Calculated properties

PET-MAD-S 1.6 (machine-learned potential) predicts that rhombohedral Sn₄AgAu₂ (R3̄m) has a V/N of 24.1 Å³ per atom.

r²SCAN+D4 gives orthorhombic C₂Cl₄N₃P (Cmcm) (+1.5% isotropic strain within the (010) plane) a V/N of 19.9 Å³ per atom.

r²SCAN gives trigonal CrW₂TiN₄ (P3m1) (-2.4% isotropic strain within the (0001) plane) a V/N of 9.3 Å³ per atom.

SCAN gives Ca3AsClBr2 (P4/mmm) a V/N of 28.6 Å³ per atom.

GGA-PBEsol predicts that tetragonal IrRu₅ (P4/mmm) has a V/N of 13.5 Å³ per atom.

rev-vdW-DF2 predicts that trigonal Mo₂TiS₈ (P3̄m1) has a V/N of 23.3 Å³ per atom.

As measured, TaS2 (P63/mmc) has a volume of 19.18 Å³/atom (diffraction). rVV10 predicts that 2H-TaS₂ (P6₃/mmc) has a V/N of 19.8 Å³ per atom.

rMS-RPBEl gives tetragonal SrSi₆ (P4/mmm) a V/N of 19.7 Å³ per atom.